Calculated properties

## Pd₂Ga in Pnma, orthorhombic
PET-OMAD-S (machine-learned potential) results
volume: 14.3 Å³/atom
experimental value: volume = 14.43 Å³/atom (295 K, diffraction)

## Al₂B₂As₃Sb in Cm, monoclinic
SevenNet-l3i5 (machine-learned potential) results
volume: 19.5 Å³/atom

## cubic perovskite SrNbO3 in Pm-3m
r2SCAN results
volume: 13.2 Å³/atom
experimental value: SrNbO3 (Pnma): volume = 13.07 Å³/atom (diffraction)

## niobium monophosphide in I4₁md, tetragonal
PBEsol results
volume: 15.5 Å³/atom